At the r2SCAN meta-GGA level, the lanthanum rhenium silicide LaReSi [P4/nmm] shows a volume of 21.6 Å³ per atom. At the r2SCAN+rVV10 level, NiH [Fm-3m] shows a volume of 6.2 Å³ per atom. At the DFT (PBE) level, B2 RuTa shows a volume of 16.0 Å³ per atom. Experimentally, RuTa (Pm-3m) has a volume of 16.19 Å³/atom (diffraction). At the r2SCAN+rVV10 level, Sc5Li4Po6Te4 [C2/m] shows a volume of 27.6 Å³ per atom. According to r2SCAN meta-GGA, rock-salt HfN (without spin polarization) has a volume of 11.6 Å³ per atom. When HfN (Fm-3m) is measured, the volume is 11.53 Å³/atom (diffraction). According to r2SCAN+rVV10, O3-CoNaO2 [R-3m] has a volume of 9.2 Å³ per atom. According to r2SCAN meta-GGA, CdBaSiS4 [Ama2] has a volume of 26.3 Å³ per atom. According to HSE06 hybrid DFT, RbPbSnTe2Cl [Pmn21] has a volume of 35.9 Å³ per atom. At the r2SCAN meta-GGA level, ordered Sr0.5Ca0.5Pd [Fm-3m] shows a volume of 23.5 Å³ per atom. At the DFT (PBEsol) level, the tungsten rhenium silicide W2ReSi6 [Immm] shows a volume of 13.2 Å³ per atom. According to r2SCAN meta-GGA, B2 OsTi has a volume of 14.6 Å³ per atom. In experiments on OsTi (Pm-3m), the volume is 14.61 Å³/atom (diffraction). According to r2SCAN+rVV10, the copper hafnium telluride Cu4HfTe4 [P-43m] has a volume of 24.4 Å³ per atom. According to r2SCAN meta-GGA, MgY2Se4 spinel has a volume of 28.1 Å³ per atom. According to r2SCAN meta-GGA, Sc2ZrNi2 intermetallic [R-3] has a volume of 18.1 Å³ per atom. At the r2SCAN+rVV10 level, FeBr3 [R-3] shows a volume of 27.1 Å³ per atom. At the HSE06 hybrid DFT level, Ge2ON2 [Cmc21] shows a volume of 13.9 Å³ per atom. Experiment gives it a volume of 13.68 Å³/atom (diffraction). According to r2SCAN meta-GGA, Cu4HgCdS4 [C2] has a volume of 19.0 Å³ per atom. At the r2SCAN meta-GGA level, Gd2ThC2I [P-3m1] shows a volume of 22.2 Å³ per atom. According to r2SCAN meta-GGA, LaNi4Cd intermetallic [Cmmm] has a volume of 15.7 Å³ per atom. According to r2SCAN+rVV10, Cd2(PO4)(OH) [P21/m] has a volume of 12.1 Å³ per atom. At the r2SCAN meta-GGA level, the lead tantalum fluoride PbTaF7 [C2/c] shows a volume of 17.5 Å³ per atom. According to r2SCAN meta-GGA, Ni3OsIr2Pt2 intermetallic [Pmm2] has a volume of 13.2 Å³ per atom. According to r2SCAN meta-GGA, ZnPr2GeO6 [R-3] has a volume of 11.7 Å³ per atom. At the r2SCAN meta-GGA level, chalcopyrite-type NaPN2 shows a volume of 10.7 Å³ per atom. In experiments on it, the volume is 10.78 Å³/atom (diffraction). At the r2SCAN meta-GGA level, the palladium boride Pd8B [Pmmm] shows a volume of 14.2 Å³ per atom. At the r2SCAN meta-GGA level, the lutetium platinum silicide LuPt2Si2 [Fmmm] shows a volume of 16.9 Å³ per atom. In the lab, LuPt2Si2 (I4/mmm) shows a volume of 16.67 Å³/atom (diffraction). At the DFT (PBE) level, NbRh intermetallic [Pmma] shows a volume of 15.9 Å³ per atom. In experiments on NbRh (P4/mmm), the volume is 15.38 Å³/atom (diffraction). At the r2SCAN meta-GGA level, Li6O5 [P-3m1] shows a volume of 8.5 Å³ per atom. At the DFT (PBE) level, B1 InSe shows a volume of 26.0 Å³ per atom. According to r2SCAN meta-GGA, the ytterbium platinum silicide YbPt2Si2 [I4/mmm] has a volume of 17.1 Å³ per atom. According to r2SCAN+rVV10, rock-salt SrO [Fm-3m] has a volume of 17.0 Å³ per atom. In experiments on it, the volume is 14.99 Å³/atom (diffraction). At the r2SCAN+rVV10 level, ThPd intermetallic [Pnma] shows a volume of 24.1 Å³ per atom. Measurements on it find a volume of 24.25 Å³/atom (diffraction).